Simulation summary

Calculations on CdPb2SeSTe (space group #8) with LDA yield a volume of 26.0 Å³/atom.

With r2SCAN+D3(BJ)-ATM+SOC, we obtain for Ti3NbAl2C2 (space group P3m1) a volume of 13.9 Å³/atom.

With HSE, we obtain for Pt$_3$Al (space group Fm$\bar{3}$m) a volume of 15.0 Å³/atom.

As measured, unstrained Sr3V2O8 (R-3m) has a volume of 14.10 Å³/atom (diffraction). With PET-MAD-S 1.6 (machine-learned potential), we obtain for Sr$_3$V$_2$O$_8$ (space group R$\bar{3}$m) (+1.5% isotropic strain within the (10$\bar{1}$0) plane) a volume of 14.3 Å³/atom.

With GFN1-xTB (tight binding), we obtain for In$_2$AlP$_2$As (space group I$\bar{4}$m2) a volume of 24.8 Å³/atom.

With rev-vdW-DF2, we obtain for Sc$_2$AlN$_3$ (space group P$\bar{3}$m1) a volume of 10.4 Å³/atom.

With PET-OMat-S (machine-learned potential), we obtain for cubic double perovskite Sr$_2$AlNbO$_6$ (uniaxially strained by +0.8% along [110]) a volume of 12.3 Å³/atom.

With r2SCAN+rVV10, we obtain for Sn$_2$Si$_3$ (space group Cm) a volume of 25.1 Å³/atom.